We ran DD-r2SCANH on C18H12N4 (P-1, triclinic) (-1.5% biaxial strain parallel to (001)) and found that its computed band gap E_g is 3.16 eV. When MgLi2Ge (F-43m, cubic) (lattice parameters set to Li2MgSi values) is calculated with r2SCAN (remark: doubtful), the computed band gap E_g is 0.35 eV. We ran HSE06 on Ta4SrO11 (P6_322, hexagonal) ([1-100] axis strained uniaxially by +2%) and found that its computed band gap E_g is 5.06 eV. When Y2HfIr3 (P4/mmm) is calculated with HSE06, the computed band gap E_g is 0.00 eV. When V2KS2O (P4/mmm, tetragonal) (+1.6% biaxial strain parallel to (001)) is calculated with HSE03, the computed band gap E_g is 0.00 eV. When Sn2SeSO10 (C2) (at 4.5 GPa) is calculated with HSE06, the computed band gap E_g is 4.55 eV. When Si2GeC3 (Cm) (Cm order with 50% unlike pairs) is calculated with GFN1-xTB (tight binding), the computed band gap E_g is 2.54 eV. When C2I4O2Pt2 (C2/c, monoclinic) (-1.5% biaxial strain parallel to (001)) is calculated with rVV10, the computed band gap E_g is 1.35 eV. When C4H4Br2HgN2 (C2/c) is calculated with DD-PBE0, the computed band gap E_g is 4.01 eV. We ran PBEsol on CaMgO4 (P-1) (P-1 order with 58% unlike pairs) and found that its computed band gap E_g is 3.31 eV. We ran HSE06 on TiNiAl6 (C2) (-1.6% uniaxial strain along [100]) and found that its computed band gap E_g is 0.00 eV. We ran PBEsol+SOC on U2RhMg8 (P4/mmm) and found that its computed band gap E_g is 0.00 eV. We ran r2SCAN on Sn4Ag2Pd (R-3m, rhombohedral) and found that its computed band gap E_g is 0.00 eV. We ran GW (G0W0@r2SCAN) on ordered Na0.8Li0.2I (R-3m, rhombohedral) and found that its computed band gap E_g is 5.98 eV. We ran r2SCAN on ordered Ga0.6Al0.4P0.8As0.2 (R3m, rhombohedral) (lattice parameters set to In3Al2P4As values) and found that its computed band gap E_g is 0.95 eV. When TlNa2PSe4 (I-42m, tetragonal) is calculated with r2SCAN, the computed band gap E_g is 2.16 eV. We ran LAK on GaNb4C2As (P-6m2, hexagonal) (at p = 3 GPa) and found that its computed band gap E_g is 0.00 eV. When Al2Ru (Fm-3m, cubic) is calculated with HSE12s, the computed band gap E_g is 0.00 eV. Experiment gives Al2Ru (Fddd) a band gap of 0.3 eV (polycrystal, 95% dense, Arrhenius fit of resistivity above 500 K). We ran HSE12 on ordered Sn0.5Ge0.5S0.5Se1.5 (P2_1/m, monoclinic) and found that its computed band gap E_g is 1.15 eV. When InGa3PNBi2 (Pmm2, orthorhombic) is calculated with r2SCAN, the computed band gap E_g is 0.00 eV. When Ti2Zr2CN3 (R3m, rhombohedral) ([0001] axis strained uniaxially by +2.4%) is calculated with r2SCAN, the computed band gap E_g is 0.00 eV. When Ta7VC4 (Pm) is calculated with HSE06, the computed band gap E_g is 0.00 eV. We ran PBE0 on ordered Sc0.75In0.25N (Pm-3m, cubic) (+2% (001) biaxial strain, out-of-plane dimension fixed) and found that its computed band gap E_g is 2.14 eV. When Sn4Au3 (R-3m, rhombohedral) is calculated with HSE06, the computed band gap E_g is 0.00 eV. When Al2Pd4Mg3 (P-3m1, trigonal) (lattice parameters set to Mg3Pd4Hg2 values) is calculated with HSE06, the computed band gap E_g is 0.00 eV. When ordered Ga0.5Al0.5P0.5As0.5 (P3m1, trigonal) is calculated with HSE06, the computed band gap E_g is 1.95 eV. We ran HSE06 on AlGaInTe4 (P-4, tetragonal) (P-4 ordering, 67% unlike pairs) and found that its computed band gap E_g is 0.00 eV. We ran PBEsol on MoGd2O2 (I4/mmm, tetragonal) ([001] axis strained uniaxially by +2%) and found that its computed band gap E_g is 0.00 eV. We ran DSH on fcc Ar (Fm-3m) (+0.8% biaxial strain in the (111) plane) (remark: doubtful: the differences between the cells may be largely numerical noise or rounding) and found that its computed band gap E_g is 14.74 eV. In experiments on unstrained Ar (fcc, Fm-3m), the band gap is 14.2 eV. When SnCdTlKTe4 (I222, orthorhombic) is calculated with sX-LDA, the computed band gap E_g is 1.40 eV. We ran LDA on AgNiSn (F-43m) and found that its computed band gap E_g is 0.00 eV. We ran GW (G0W0@PBE) on ZrTeFI (P1, triclinic) and found that its computed band gap E_g is 1.58 eV.